DFT results

Calculations on cubic Cl6 Sn1 Tl2 (No. 225) (-2.4% (001) biaxial strain) with PBEsol yield a strain energy Es of 2.955 meV per atom and a ⟨σ∥⟩ (tension positive) of -0.799 GPa.

Calculations on soda niter (NaNO3) with PBEsol yield a mean atomic volume of 12.4 Å3/atom. As measured, it has a volume of 12.28 Å³/atom (diffraction).

With r2SCAN, we obtain for Mn6AgAlC2 (P4/mmm) (remark: doubtful) a formation enthalpy of -0.15 eV/atom.

Calculations on BaHg (Pm-3m) (on the lattice of SrHg) with MACE-MPA-0 (machine-learned potential) (remark: without LO-TO splitting) yield a highest-frequency Γ mode without LO–TO splitting of 83 cm-1.